B3LYP predicts that K2B4O7 (space group P-1, No. 2) has an a-axis lattice constant of 6.551 Å, a unit cell dimension b of 9.783 Å, a c of 10.505 Å, an α of 89.01 degrees, a unit cell parameter beta of 77.49 degrees and an interaxial angle gamma of 79.10 degrees.
revPBE+D3 predicts that tetragonal AgGaS2 has an a-axis lattice constant of 5.725 Å and a c of 10.252 Å. When it is measured, a = 5.753, c = 10.28 Å (chalcopyrite).
BLYP predicts that η-AuSn4 (space group Ccce, No. 68) has an a-axis lattice constant of 6.891 Å, a unit cell dimension b of 12.312 Å and a c of 6.814 Å. When it is measured, a = 6.516 Å (298 K, Bond X-ray diffractometry, on the paper's own axes).
DFT-LDA predicts that alpha-SeO2 has an a-axis lattice constant of 8.068 Å and a c of 4.990 Å. As measured, it has a = 8.353, c = 5.051 Å (tetragonal).
optB86b-vdW predicts that SiI4 (space group Pa-3, No. 205) has an a-axis lattice constant of 11.800 Å. In the lab, SiI4 (Pa-3) shows a = 12.01 Å (cubic).
RPBE predicts that Na3Sn2ClF6 (space group R-3c, No. 167) has an a-axis lattice constant of 6.037 Å and a c of 46.947 Å. As measured, it has a = 5.741, c = 43.503 Å (296 K, X-ray diffraction).
DFT (r2SCAN) gives infinite-layer LaNiO2 an a-axis lattice constant of 3.957 Å and a c of 3.356 Å. When LaNiO2 (P4/mmm) is measured, a = 3.958, c = 3.363 Å (infinite-layer tetragonal, 300 K, powder XRD).
PBE0 gives Nb2CAs MAX phase (space group P63/mmc, No. 194) an a-axis lattice constant of 3.317 Å and a c of 11.836 Å. As measured, Nb2CAs (P63/mmc) has a = 3.31, c = 11.9 Å (MAX phase).
r²SCAN+D4 predicts that Pt5Se4 (space group P21/c) has an a-axis lattice constant of 6.605 Å, a unit cell dimension b of 4.630 Å, a c of 11.168 Å and a unit cell parameter beta of 101.57 degrees. Experimentally, Pt5Se4 (P21/c) has a = 6.577, b = 4.61, c = 11.122 Å (X-ray diffraction, on the paper's own axes).
DFT-LDA predicts that green phase BaTm2CuO5 has an a-axis lattice constant of 11.816 Å, a unit cell dimension b of 5.501 Å and a c of 6.911 Å. In the lab, it shows a = 12.101, b = 5.628, c = 7.079 Å (diffraction, on the paper's own axes).
LAK predicts that CuHg(SeO3)2 (space group P21/c, No. 14) has an a-axis lattice constant of 7.671 Å, a unit cell dimension b of 10.529 Å, a c of 7.595 Å and a unit cell parameter beta of 94.70 degrees.
r²SCAN+D4 predicts that zircon-type ScPO4 (space group I41/amd) has an a-axis lattice constant of 6.567 Å and a c of 5.785 Å. Measurements on it find a = 6.574, c = 5.791 Å (zircon).
DFT (PBEsol) gives hexagonal close-packed Y an a-axis lattice constant of 3.599 Å and a c of 5.584 Å. In experiments on it, a = 3.648 Å (α, powder, minor phase in V-Ti-Cr-Fe alloy, XRD Rietveld refinement).
revPBE predicts that AlI3 (space group P21/c, No. 14) (remark: it relaxed far from the starting structure) has an a-axis lattice constant of 11.375 Å, a unit cell dimension b of 8.777 Å, a c of 14.988 Å and a unit cell parameter beta of 110.73 degrees.
r²SCAN+D4 predicts that rock-salt NbC (space group Fm-3m) has an a-axis lattice constant of 4.473 Å. In the lab, it shows a = 4.5 Å (fcc).
hybrid DFT (HSE06) gives chalcopyrite AgInS2 an a-axis lattice constant of 5.914 Å and a c of 11.351 Å. In the lab, it shows a = 5.88, c = 11.2 Å (chalcopyrite).
vdW-DF2 predicts that beta-NaFeO2-type LiInS2 has an a-axis lattice constant of 7.085 Å, a unit cell dimension b of 8.211 Å and a c of 6.699 Å. In the lab, it shows a = 6.887, b = 8.05, c = 6.474 Å (diffraction, on the paper's own axes).
AM05 gives beta-Ga2Se3 an a-axis lattice constant of 6.720 Å, a unit cell dimension b of 11.804 Å, a c of 6.678 Å and a unit cell parameter beta of 108.60 degrees. As measured, it has a = 6.661, b = 11.652, c = 6.649 Å (X-ray powder diffraction, on the paper's own axes).
r²SCAN+D3 gives YB4 (space group P4/mbm) an a-axis lattice constant of 7.077 Å and a c of 4.002 Å. Measurements on it find a = 7.098, c = 4.018 Å (UB4 type, 298 K).
DFT (r2SCAN) gives EuMnO3 (space group Pnma) an a-axis lattice constant of 5.417 Å, a unit cell dimension b of 7.674 Å and a c of 5.395 Å. Measurements on EuMnO3 (Pnma) find a = 5.866, b = 7.448, c = 5.34 Å (diffraction, on the paper's own axes).
optB88-vdW predicts that L12 LuPd3 has an a-axis lattice constant of 4.077 Å. In experiments on it, a = 4.036 Å (diffraction).
DFT (PBEsol) predicts that delafossite AgInO2 (space group R-3m, No. 166) has an a-axis lattice constant of 3.283 Å and a c of 18.815 Å. Experimentally, it has a = 3.277, c = 18.878 Å (diffraction).
r²SCAN+D3 predicts that omeiite (OsAs2) has an a-axis lattice constant of 5.402 Å, a unit cell dimension b of 6.185 Å and a c of 3.022 Å. Experimentally, OsAs2 (Pnnm) has a = 5.406, b = 6.175, c = 2.994 Å (298 K, diffraction, on the paper's own axes).
vdW-DF-cx predicts that cubic FeGe has an a-axis lattice constant of 4.605 Å. As measured, FeGe (P213) has a = 4.699 Å (cubic B20, 295 K, powder X-ray diffraction).